Crystal  Symmetry  Case  measured  Method  Result
Fe2Co3Pt3  Pmmm, no. 47  -  -  PBEsol  density of states within about 0.2 eV of the Fermi level 0.901 states/eV per atom; spin polarisation near the Fermi level -55.30 %; largest spin moment on one atom 2.971 μB
AgHgAsS3  Cc, no. 9  (010)-plane biaxial strain: +0.8%  AgHgAsS3 (Cc): a = 6.643, c = 7.732 Å (X-ray diffraction, on the paper's own axes); unstrained AgHgAsS3 (laffittite, Cc): density 6.15 g/cm³ (calculated from lattice parameters, X-ray)  r2SCAN  lattice constant a 6.751 Å; lattice constant b 11.28 Å; lattice constant c 7.907 Å; density 5.792 g/cm³; mean distance to the nearest neighbour 2.344 Å; shortest distance from S to its first shell of neighbours 2.263 Å
MoSe2  -  freestanding sheet  -  LAK  calculated smallest direct gap 1.480 eV
Al2SbAs  P-4m2, no. 115  -  -  PET-MAD-S 1.6 (machine-learned potential)  bulk modulus 58 GPa